First-principles data

1. rhombohedral cesium germanium chloride [R3m], -1.5% biaxial strain in the (0001) plane: PBE atomic volume 33.2 Å³/atom
2. Ga5InN6 [P3m1], -1% biaxial strain in the (0001) plane: r2SCAN+rVV10 atomic volume 11.8 Å³/atom
3. lutetium tantalate [C2]: MACE-MPA-0 (machine-learned potential) bulk modulus 142 GPa
4. GaAlPSb [Pmm2]: LDA lowest zone-centre optic mode frequency (negative when imaginary) 72.90 cm⁻¹
5. Sn6SbAs3 [R-3m]: PBEsol calculated density 5.644 g/cm^3, nearest-neighbor distance averaged over all atoms 2.909 Å, a-axis lattice constant 9.728 Å, c-axis length 11.40 Å, average Sb-site bond length (6 nearest neighbors) 3.063 Å
6. Hf4Zr2C3N3 [Cm], +2.4% biaxial strain in the (010) plane: MACE-MPA-0 (machine-learned potential) atomic volume 12.6 Å³/atom
7. TlFeO3 [R-3c]: MACE-MPA-0 (machine-learned potential) atomic volume 12.3 Å³/atom; vs lab value: TlFeO3 (Pnma): volume = 11.28 Å³/atom (diffraction)
8. HfTiN2 [P4/mmm], -0.8% uniaxial strain along [110]: PBE (remark: without LO-TO splitting) highest phonon wavenumber at q = 0 (without LO–TO splitting) 569 cm⁻¹